Simulation summary

When C6F8O4 in P-1 (at 1.5 GPa) is calculated with HSE06+D3(BJ) (remark: without LO-TO splitting), the highest zone-center phonon is 1868 cm⁻¹.

We ran GGA-PBEsol on Ag5Te2Se in C2/c (+1.2% biaxial strain in the (001) plane) and found that its volume is 25 Å³ per atom.

We ran MACE-MPA-0 (machine-learned potential) on barium cadmium titanium selenide (BaCdTiSe4) in P21/m (+2% biaxial strain in the (100) plane) (remark: doubtful: it relaxed to a cell whose proportions differ from the given one's by over 8%) and found that its volume is 33 Å³ per atom.

When SbNO2F6 in Cmmm (at 4 GPa) is calculated with HSE06+D3, the lattice constant a is 6.727 Å, the lattice constant c is 5.488 Å, the density is 3.888 g/cm³, the mean distance to the nearest neighbour is 1.656 Å, the shortest distance from Sb to its first shell of neighbours is 1.878 Å and the longest distance from Sb to its first shell of neighbours is 1.892 Å. As measured, SbNO2F6 (Cmmm) has a = 6.812, b = 7.352, c = 5.566 Å (150 K, X-ray diffraction, on the paper's own axes).

We ran GGA-PBEsol on intermetallic PtTi4Al5 in P4/m (+2.4% uniaxial strain along [001]) and found that its density of states within about 0.2 eV of the Fermi level is 0.599 states/eV per atom, its energy relative to the unstrained cell is 1.698 meV/atom and its uniaxial stress, positive in tension is 1.472 GPa.

When C20H16Br2 in P-1 is calculated with optB86b-vdW, the theoretical band gap is 3.2 eV.

When intermetallic Mn7Pb in Fm-3m is calculated with DFT-LDA, the density of states within about 0.2 eV of the Fermi level is 1.291 states/eV per atom, the spin polarisation near the Fermi level is -53.72 % and the largest spin moment on one atom is 3.551 μB.

We ran rev-vdW-DF2 on ScGeTe4 in Cmc21 (at 6 GPa) and found that its volume is 25 Å³ per atom.

We ran r²SCAN on KTlCdSnSe4 in I222 and found that its bulk modulus is 25 GPa.

We ran mBEEF on TaGe in F-43m and found that its formation energy is 1.2 eV per atom.

We ran vdW-DF-cx on intermetallic Ti3Nb2Ru3 in Cmmm and found that its density of states within about 0.2 eV of the Fermi level is 0.727 states/eV per atom.

When Fe9Mo3Co2 in Amm2 (at 15 GPa) is calculated with r²SCAN (remark: doubtful), the magnetic moment is 1.8 μB per atom.

When Cu2ZnSnS3Se in Cc (+1% biaxial strain in the (001) plane) is calculated with r²SCAN, the density of states within about 0.4 eV of the Fermi level is 0.286 states/eV per atom, the energy relative to the unstrained cell is 1.151 meV/atom and the mean in-plane stress, positive in tension is 1.046 GPa.

We ran HSE on Bi2InS4I in C2/m (+3% biaxial strain in the (001) plane) and found that its theoretical band gap is 2.0 eV.

We ran PET-OMat-S (machine-learned potential) on Ta3Zr2CN4 in P3m1 and found that its formation energy is -1.1 eV per atom.

We ran r²SCAN on intermetallic BaYPt4 in F-43m and found that its formation energy is -0.9 eV per atom.